DFT results

Calculations on trigonal NiCuIn (P3m1) with PBE yield a volume of 15 Å³ per atom.

With PET-MAD-S 1.6 (machine-learned potential), we obtain for orthorhombic ordered Mg0.5Zn0.5F2 (Cmmm) (uniaxially strained by -1.6% along [010]) a volume of 11 Å³ per atom.

With PBE, we obtain for bcc Ag a volume of 18 Å³ per atom. Measurements on Ag (Fm-3m) find a volume of 16.87 Å³/atom (diffraction).

Calculations on monoclinic WN (C2/m) with vdW-DF-cx yield a volume of 11 Å³ per atom. As measured, WN (P-6m2) has a volume of 10.23 Å³/atom (diffraction).

With PBE, we obtain for monoclinic ordered Zr0.5Ti0.5O2 (C2/m) (-0.5% equibiaxial strain in (001)) a longest distance from Ti to its first shell of neighbours of 2.005 Å and a strain normal to the (001) plane of 0.501 %.

With CHGNet 0.3.0 (machine-learned potential), we obtain for SnSi7 (R3) a volume of 20 Å³ per atom.

With PBE, we obtain for tetragonal HfSi4Ge5 (I-4m2) a density of states within about 0.2 eV of the Fermi level of 0.230 states/eV per atom.

With LDA, we obtain for high-temperature Ru2Ge3 (+0.75% equibiaxial strain in (001)) a volume of 15 Å³ per atom. In the lab, unstrained Ru2Ge3 (P-4c2) shows a volume of 14.76 Å³/atom (diffraction).

Calculations on monoclinic Ti2Nb3N5 (C2/m) (uniaxially strained by -1% along [100]) with PET-MAD-S 1.6 (machine-learned potential) yield a volume of 10 Å³ per atom.

Calculations on rhombohedral Ta3MoO6 (R3) with PBEsol yield a density of states within about 0.2 eV of the Fermi level of 0.555 states/eV per atom.

With PBE, we obtain for monoclinic YInSc2Al2N6 (C2) (uniaxially strained by +1.6% along [010]) a longest distance from In to its first shell of neighbours of 2.423 Å and a mean transverse strain of -0.373 %.

Calculations on monoclinic TaReSe4 (P2/m) with rev-vdW-DF2 yield a mean distance from the Re site to its 6 nearest neighbours of 2.553 Å.

With PBEsol, we obtain for rhombohedral PbCdTe2 (R-3m) a volume of 30 Å³ per atom.

With r2SCAN, we obtain for monoclinic Cs2VW3O12 (Cm) a magnetic moment of 0.1 μB per atom.

Calculations on orthorhombic NiAg2Al5 (Pmm2) ((001) in-plane biaxial strain of +2.4%, no out-of-plane cell relaxation) with PBEsol yield a density of states within about 0.2 eV of the Fermi level of 0.351 states/eV per atom, an energy relative to the unstrained cell of 11.03 meV/atom and a mean in-plane stress, positive in tension of 4.670 GPa.

With rVV10, we obtain for trigonal ordered HfS1.5Se0.5 (P3m1) (remark: without LO-TO splitting) a highest zone-center phonon of 314 cm⁻¹.

Calculations on δ-NbN with PBEsol yield a volume of 10 Å³ per atom. Measurements on it find a volume of 10.52 Å³/atom (diffraction).

With WC, we obtain for wurtzite MgO (P63mc) a computed band gap of 3.4 eV. Experimentally, MgO (Fm-3m) has a band gap of 7.67 eV (ground-state structure, not zinc-blende).

With PET-OMat-S (machine-learned potential), we obtain for trigonal ordered Cd0.5Hg0.25Zn0.25S (P3m1) (P3m1 ordering, 10% unlike pairs) an energy relative to the P3m1 order with 40% unlike pairs of -0.679 meV/atom.

Calculations on a nanosheet of ordered W0.5Mo0.5S2 (biaxial strain ε∥ = +2%) with HSE06@PBE yield a computed smallest direct gap of 2.053 eV.

Calculations on monoclinic Pb3Ti2SnO9 (Cm) with SCAN yield a computed smallest direct gap of 2.542 eV.

With PBEsol, we obtain for monoclinic LiNbO3 (C2/c) a shortest distance from Nb to another atom of 1.886 Å.

Calculations on GaBN2 (P3m1) (+1.6% biaxial strain in the (0001) plane) with r2SCAN yield a volume of 9 Å³ per atom.

Calculations on tetragonal Rb2CaH4 (I4/mmm) ((110) in-plane biaxial strain of -3%, no out-of-plane cell relaxation) with PET-MAD-S 1.6 (machine-learned potential) yield a lowest optical phonon at the zone centre (negative if imaginary) of 62.77 cm⁻¹.

Calculations on hexagonal CuScO2 (P-6m2) with LDA yield a volume of 12 Å³ per atom. In the lab, CuScO2 (P63/mmc) shows a volume of 12.78 Å³/atom (11 K, diffraction).

With PBEsol, we obtain for orthorhombic TiTaC (Imma) ((001) in-plane biaxial strain of +2.25%, no out-of-plane cell relaxation) a mean distance to the nearest neighbour of 2.127 Å, a shortest distance from Ti to its first shell of neighbours of 2.131 Å and a longest distance from Ti to its first shell of neighbours of 2.158 Å.

Calculations on Ba3Cr2MoO9 (P63/mmc) with PBE+U yield a formation energy of -2.7 eV per atom.

With LDA, we obtain for tetragonal Ti2NbW3Al10 (P4mm) (+3% equibiaxial strain in (110)) a strain normal to the (110) plane of -1.153 %.

With PBE, we obtain for orthorhombic ScCrH2 (Pmmm) (uniaxially strained by +2% along [001]) a density of states within about 0.2 eV of the Fermi level of 0.430 states/eV per atom, a mean Fermi velocity of 3.165 10⁵ m/s, a spin polarisation near the Fermi level of -10.44 % and a largest spin moment on one atom of 1.798 μB.

With PBEsol, we obtain for cuprite (Cu2O) (uniaxially strained by -1.5% along [111]) a lowest optical phonon at the zone centre (negative if imaginary) of 60.65 cm⁻¹.

Calculations on tetragonal ordered HgS0.5Te0.5 (P-4m2) with PBEsol yield a density of 7.788 g/cm³, a mean distance to the nearest neighbour of 2.644 Å, a lattice constant a of 4.397 Å, a lattice constant c of 6.186 Å and a mean distance from the Hg site to its 4 nearest neighbours of 2.691 Å.

With PET-OMat-S (machine-learned potential), we obtain for trigonal Pb6S5Se (P-3m1) (-1.2% equibiaxial strain in (0001)) an energy relative to the unstrained cell of 1.592 meV/atom and a mean in-plane stress, positive in tension of -0.776 GPa.